{"compound": "SnGeBi2Te5", "space_group": "R3m, No. 160", "system": "+2.4% uniaxial strain parallel to [1-100]", "method": "r2SCAN+rVV10", "remark": "without LO-TO splitting", "highest phonon wavenumber at q = 0 (without LO–TO splitting) [cm^-1]": 171}
{"compound": "B4N3As", "space_group": "P3m1, No. 156", "system": "+2.4% (0001) biaxial strain", "method": "SCAN", "near-Fermi-level density of states (DOS, window half-width ≈ 0.2 eV) [states/eV per atom]": 0.101}
{"compound": "WSSe", "space_group": "P-6m2, No. 187", "system": "[1-100], [0001] shear strain component = +3.6%", "method": "GFN1-xTB (tight binding)", "remark": "doubtful: it relaxed to a cell whose proportions differ from the given one's by over 8%", "lowest Γ-point phonon frequency excluding acoustic modes (imaginary reported as negative) [cm^-1]": 21.49}
{"compound": "chalcopyrite silver indium sulfide", "space_group": "I-42d, No. 122", "system": "-4.5% (001) biaxial strain", "method": "r2SCAN meta-GGA", "energy difference ΔE with respect to the unstrained lattice [meV per atom]": 14.75, "mean in-plane stress (negative in compression) [GPa]": -2.172}
{"compound": "Ba4RhAsCl2", "space_group": "P2/m, No. 10", "method": "r2SCAN meta-GGA", "average volume per atom [A^3/atom]": 35.1}
{"compound": "RuRhInSn", "space_group": "F-43m", "method": "SOGGA11", "remark": "without LO-TO splitting", "highest phonon wavenumber at q = 0 (without LO–TO splitting) [cm^-1]": 166}
{"compound": "zinc oxide (ZnO)", "space_group": "P63mc, No. 186", "system": "-1% (11-20) biaxial strain", "method": "DFT (PBEsol)", "energy difference ΔE with respect to the unstrained lattice [meV per atom]": 1.327, "mean in-plane stress (negative in compression) [GPa]": -1.777}
{"compound": "Ni3InSn2", "space_group": "P6/mmm, No. 191", "system": "-3% (0001) biaxial strain", "method": "HSE06 hybrid DFT", "remark": "without LO-TO splitting", "highest phonon wavenumber at q = 0 (without LO–TO splitting) [cm^-1]": 288}
{"compound": "CaZnW2O8", "space_group": "I-4, No. 82", "method": "PET-OMAD-S (machine-learned potential)", "remark": "doubtful: the cell and its end members may not have kept one structure", "ΔH_mix relative to CaWO4 (I41/a) and ZnWO4 (I41/a) [meV per atom]": 31.38}
{"compound": "Na2RuO2Cl4", "space_group": "I4/mmm, No. 139", "method": "r2SCAN+D3(BJ)", "remark": "without LO-TO splitting", "highest phonon wavenumber at q = 0 (without LO–TO splitting) [cm^-1]": 903}
{"compound": "infinite-layer CaCuO2", "system": "+1.6% (110) biaxial strain", "method": "PET-OMat-S (machine-learned potential)", "energy difference ΔE with respect to the unstrained lattice [meV per atom]": 4.818, "mean in-plane stress (negative in compression) [GPa]": 3.864}
{"compound": "L12 trinickel aluminide", "system": "+1% uniaxial strain parallel to [001]", "method": "DFT (PBEsol)", "lowest Γ-point phonon frequency excluding acoustic modes (imaginary reported as negative) [cm^-1]": 211.4}
{"compound": "aluminum nitride (AlN)", "space_group": "R3m, No. 160", "method": "MACE-MPA-0 (machine-learned potential)", "average volume per atom [A^3/atom]": 10.7, "observed": "AlN (P63mc): volume = 10.43 Å³/atom (diffraction)"}
{"compound": "magnesium pyrovanadate (Mg2V2O7)", "space_group": "C2/m, No. 12", "system": "ε_biax = -1.5% in the (100) plane, all other strains zero", "method": "DFT (PBEsol)", "energy difference ΔE with respect to the unstrained lattice [meV per atom]": 4.399, "mean in-plane stress (negative in compression) [GPa]": -4.016}
{"compound": "TaNbCo6Al4", "space_group": "I4/mmm", "system": "-1.5% biaxial strain in the (001) plane", "method": "r2SCAN meta-GGA", "strain perpendicular to the (001) plane [%]": 1.238}
{"compound": "MgZr", "space_group": "P4/nmm, No. 129", "method": "vdW-DF-cx", "near-Fermi-level density of states (DOS, window half-width ≈ 0.2 eV) [states/eV per atom]": 0.655, "mean carrier speed at the Fermi energy [10⁵ m/s]": 4.233}